First-principles data

Q: What does r2SCAN give for CoPdSi (P4/nmm)?
A: The calculated band gap is 0.00 eV.

Q: What does PBEsol+DMFT give for WFe<sub>3</sub>Ni<sub>4</sub> (I4/mmm)?
A: The largest lasting moment of a d shell in the paramagnet is 2.088 μB and the largest instantaneous moment of a d shell is 2.506 μB.

Q: What does PBEsol give for Pb<sub>3</sub>SSe<sub>2</sub> (P-3m1)?
A: The lowest optical phonon at the zone centre (negative if imaginary) is 43.57 cm⁻¹.

Task: estimate the PET-OMat-S (machine-learned potential) result for ScMnNS (P4/mmm).
Answer: shear modulus (Hill average) 77.34 GPa, Young's modulus (Hill average) 184.4 GPa, elastic constant C11 244.9 GPa, elastic constant C12 50.66 GPa, elastic constant C13 32.50 GPa and elastic constant C33 187.2 GPa

Task: estimate the PBEsol result for InTa<sub>3</sub>Bi<sub>5</sub> (P6/mmm) (ε<sub>biax</sub> = -2% in the (10-10) plane).
Answer: density of states within about 0.2 eV of the Fermi level 0.542 states/eV per atom, energy relative to the unstrained cell 7.726 meV/atom and mean in-plane stress, positive in tension -2.279 GPa

Task: estimate the HSE06+D3 result for C<sub>4</sub>H<sub>4</sub>N<sub>8</sub> (P2<sub>1</sub>/c).
Answer: lattice constant a 7.401 Å, lattice constant b 5.310 Å, lattice constant c 9.367 Å, density 1.624 g/cm³, mean distance to the nearest neighbour 1.182 Å and β of the conventional cell 114.3 °
Measurements on it find a = 7.488, b = 5.266 Å (single crystal, 93 K, single-crystal X-ray diffraction, on the paper's own axes).

Task: estimate the r2SCAN result for HfZrTi<sub>6</sub>Mn<sub>4</sub> (I4/mmm) (external pressure of 20 GPa).
Answer: volume 13.7 Å³/atom

Task: estimate the SevenNet-l3i5 (machine-learned potential) result for FeCoPdNi (P2/m).
Answer: volume 12.3 Å³/atom